{"compound": "pyrite-type NiSe2", "method": "HSE06 hybrid DFT", "remark": "in its own antiferromagnetic order", "net magnetization [μ_B/atom]": 0.00}
{"compound": "DyO4V", "space_group": "I41/amd", "method": "vdW-DF3-opt2", "C33 [GPa]": 316, "C44 [GPa]": 46.6, "C66 [GPa]": 17.1, "experiment": "C66 = 15 GPa"}